DFT results

1. Zn2MnSr2As2O2(103) surface in No. 139: DFT-r2SCAN specific surface energy 0.75 J m⁻²
2. PaB4(221) surface in No. 127: r²SCAN+rVV10 work function 3.68 eV
3. Ga16Ge8OS7 in No. 82, start: r²SCAN: GW (G₀W₀@r²SCAN) calculated electronic band gap 1.07 eV
4. Zr4N in No. 64, interstitial Si (Si_i): DFT-r2SCAN binding energy of a single interstitial Si atom 0.05 eV, partial atomic volume of a single added Si atom 20.1 Å3, difference in total cell magnetic moment (with minus without one interstitial Si atom) 0.00 μ_B
5. Sr6ScCrB6O18 in No. 148: DFT-HSE06 (remark: the magnetic order is undecided) maximum on-site magnetic moment 2.45 μ_B, saturation magnetisation μ_0M_s 0.09 T, energy by which FM order is favored over the best competing order 0.0 meV per magnetic atom
6. RuDy2Si2 in No. 12: DFT-r2SCAN (remark: 4f moments left out; the magnetic order is undecided) magnetization M 0.04 Bohr magnetons per atom
7. TbPO4 in P21/c, neutral Tb vacancy: DFT-r2SCAN (remark: 4f moments left out) vacancy-induced change in total magnetic moment 1 μ_B
8. Al2BaSi2O8 in No. 15: DFT-HSE06 calculated electronic band gap 6.65 eV
9. FeZrCl6 in P-31c: r²SCAN+rVV10 interlayer sliding barrier 1.09 meV/Å^2
10. Ga3Ca3Si2(001) surface in No. 63: DFT-r2SCAN specific surface energy 0.81 J m⁻²
11. Cu4La3Si4(114) surface in No. 71: DFT-r2SCAN specific surface energy 1.21 J m⁻²
12. BiSbTeSe2 in No. 160: HSE06+D3 calculated electronic band gap 0.52 eV; vs measured: BiSbTeSe2 (tetradymite solid solution, R-3m): band gap 0.3 eV (77 K, scanning tunneling spectroscopy)
13. NiCa in No. 166: DFT-r2SCAN formation energy per atom -0.11 eV/atom
14. beta-Dy2B4O9: DFT-r2SCAN (remark: 4f moments left out) magnetization M 0.00 Bohr magnetons per atom
15. mullite-type Ga4Bi2O9(001) surface: DFT-r2SCAN specific surface energy 0.80 J m⁻²
16. AlCuNa2P2 in No. 72: r²SCAN+rVV10 formation energy per atom -0.57 eV/atom